Simulation summary

Task: estimate the r2SCAN+D3(BJ) result for the ordered ZnS<sub>0.8</sub>Te<sub>0.2</sub> (100) surface [I-4m2, #119] (7.8 Å thick film) (remark: doubtful: the cells may differ in a second way, such as a distortion that only some of them made, so their differences needn't come from the stated change).
Answer: calculated E<sub>gap</sub> 1.90 eV

Q: What does DFT-r2SCAN give for the (100) surface of BaLi2GeS4 [I-42m] (13.4 Å film)?
A: The calculated E<sub>gap</sub> is 2.61 eV.
In the lab, bulk BaLi2GeS4 (I-42m) shows a band gap of 3.66 eV (powder).